| Formula | Space group | System | Functional | Remark | Calculated VBM–CBM gap [eV] | observed |
|---|---|---|---|---|---|---|
| GeSiCSn | P3m1, trigonal | (0001) in-plane biaxial strain of +0.8% | DFT (PBEsol) | - | 0.00 | - |
| barium manganese iron oxide (Ba2MnFeO6) | P4/mmm, tetragonal | - | HSE06 hybrid DFT | - | 0.00 | - |
| InGaS2 | - | sheet | DFT (PBE) | - | 1.98 | - |
| ordered AlSb0.5As0.5 | Pmn21, orthorhombic | - | revPBE | - | 0.87 | - |
| indium gallium phosphide (InGa5P6) | P3m1, trigonal | under +5.4% shear between [1-100] and [11-20] | PBE0@PBE | - | 2.05 | - |
| MoSSe | P-6m2 | +1.5% biaxial strain in the (0001) plane | GFN1-xTB (tight binding) | doubtful: it relaxed to a cell whose proportions differ from the given one's by over 8% | 0.34 | MoSSe (P3m1): optical gap 1.68 eV (film, 1 layer, photoluminescence) |
| tetragonal BaTiO3 | - | uniaxially strained by +0.5% along [001] | TPSS | - | 2.02 | unstrained BaTiO3 (tetragonal, P4mm): band gap 3.2 eV |
| TaNbCN | P3m1 | -1.2% biaxial strain in the (0001) plane | optB88-vdW | - | 0.00 | - |
| zinc-blende InP | F-43m, cubic | uniaxially strained by +2.4% along [001] | PBE0 | - | 1.90 | unstrained InP (cubic (-43m), F-43m): band gap 1.35 eV |
| magnesium hafnium zirconium oxide (Mg2HfZrO6) | P4/mmm, tetragonal | - | r2SCAN meta-GGA | - | 1.44 | - |
| SnPbSSe | Pm | -2.25% uniaxial strain along [010] | GW (G0W0@PBEsol) | - | 0.62 | - |
| Ga4SbAs2P | P-42m | - | GW (G0W0@PBE) | - | 0.75 | - |
| ordered Ge0.25Si0.75 | P3m1, trigonal | (0001) in-plane biaxial strain of +1.2% | PBE0 | - | 1.61 | - |
| zinc hafnium zirconium oxide (Zn2HfZrO6) | Fm-3m, cubic | - | HSE06 hybrid DFT | - | 0.00 | - |
| bismuth lead tin oxide (Bi2PbSnO6) | R-3, rhombohedral | - | revPBE | - | 1.77 | - |
| LaTaP2I2 | R-3m | - | r2SCAN meta-GGA | - | 0.00 | - |
| GeBi4Te7 | P-3m1, trigonal | - | vdW-DF-cx | - | 0.43 | band gap 0.21 eV (powder, temperature dependence of resistivity in the intrinsic region) |
| Nb4Te3SSe4 | - | two-dimensional (2D) nanosheet | HSE06 hybrid DFT | doubtful: the step to a band edge, which was taken from another method's bands, may not hold here | 0.00 | - |
| IrAl6 intermetallic | I4/mmm, tetragonal | - | DFT (PBE) | - | 0.00 | - |
| Pt6Ge2Si | P-6, hexagonal | (11-20) in-plane biaxial strain of -0.8% | DFT (PBEsol) | - | 0.00 | - |
| HfSeTe | P3m1, trigonal | - | DFT-LDA | - | 0.00 | - |
| iridium silver antimonide (Ir3Ag3Sb2) | P4mm, tetragonal | - | DFT (PBEsol) | - | 0.00 | - |
| Cs2SiF6 | Fm-3m | at 5 GPa | HSE06@PBE | - | 10.22 | - |
| ordered Ge1.5Si1.5N4 | P-6, hexagonal | (0001) in-plane biaxial strain of +1% | HSE06@PBE | - | 4.26 | - |
| Hf2TiP2O | I4/mmm, tetragonal | - | DFT (PBEsol) | - | 0.00 | - |
| lead hafnium tin oxide (Pb2HfSnO6) | P4/mmm, tetragonal | at 5 gigapascals | GLLB-SC | - | 4.56 | - |
| tantalum niobium tungsten oxide (Ta2NbWO8) | Imm2, orthorhombic | (001) in-plane biaxial strain of +1.6% | r2SCAN meta-GGA | - | 0.00 | - |
| ordered Hf0.5Ti0.5C | R-3m, rhombohedral | (0001) in-plane biaxial strain of -2.25% | LAK | - | 0.00 | - |
| titanium ruthenium nickel silicide (Ti4RuNi3Si4) | Pm, monoclinic | - | r2SCAN meta-GGA | - | 0.00 | - |
| ordered Hf0.5Ti0.5O2 | Pmmm, orthorhombic | under +6.75% shear between [100] and [001] | HSE06 hybrid DFT | - | 3.32 | Hf0.5Ti0.5O2 (orthorhombic, Pbcn): optical gap 3.42 eV (film, as deposited, indirect allowed transition, XPS Hf:Ti 0.48:0.52, optical absorption) |
| strontium lead zirconium oxide (SrPbZr2O6) | Pmm2, orthorhombic | (010) in-plane biaxial strain of +1.6% | r2SCAN meta-GGA | - | 3.84 | - |
| ordered Sn0.6Ge0.4 | P4/mbm, tetragonal | uniaxially strained by +1% along [110] | DFT-LDA | - | 0.00 | - |